Simulation summary

Crystal & Space group & Theory & Remark & Result & expt. \\
\hline
(11-1) Zn3Al2Te6 surface & C2 & r2SCAN meta-GGA & - & surface energy 0.40 J/m² & - \\
La5Ge2C2 & Pbam & r2SCAN+rVV10 & - & ΔH_f -0.67 eV per atom & - \\
Zn3Mn9O16 & P-4m2 & r2SCAN meta-GGA & - & density ρ 5.18 g/cm3; energy above the convex hull of competing phases 1 meV atom⁻¹; cohesive energy E_c 4.83 eV per atom & - \\
Ag16Sn7WTe16Se8 & Pm & HSE06 hybrid DFT & - & theoretical band gap 0.48 eV & - \\
K2SrP4O12 & I-4 & r2SCAN meta-GGA & - & V/N 14.8 Å³/atom & volume 14.83 Å³/atom (diffraction) \\
La2ZnNiO6 & R-3 & HSE06 hybrid DFT & - & V/N 11.5 Å³/atom & - \\
CuNiMnO4 & Imma & r2SCAN+U & - & ΔH_f -1.36 eV per atom & - \\
Er3Cu4Ge4 & Immm & r2SCAN meta-GGA & - & ΔH_f -0.69 eV per atom & - \\
(114) La4Pd3Bi8 surface & P-4m2 & r2SCAN+rVV10 & - & work function 4.01 eV & - \\
Bi7CrSb24S48 & P1 & r2SCAN+rVV10 & - & G-modulus 16 GPa; Young modulus 40 GPa & - \\
I-copper tungsten selenide & - & r2SCAN+rVV10 & - & density ρ 6.33 g/cm3; energy above the convex hull of competing phases 6 meV atom⁻¹; cohesive energy E_c 4.29 eV per atom & - \\
Ca16CoSi7O32 & P1 & r2SCAN0 & the magnetic order is undecided & site magnetic moment (max.) 3.10 Bohr magnetons; magnetization 0.09 T & - \\
Be26SbSe27 & F-43m & r2SCAN meta-GGA & - & V/N 17.8 Å³/atom & - \\
(10-2) bismuth antimonate surface & P2_1/c & r2SCAN+rVV10 & - & surface energy 0.70 J/m² & - \\
AgS2 & Pa-3 & r2SCAN meta-GGA & - & V/N 19.8 Å³/atom & - \\
KZnSb & P6_3/mmc & r2SCAN+rVV10 & - & ΔH_f -0.50 eV per atom & - \\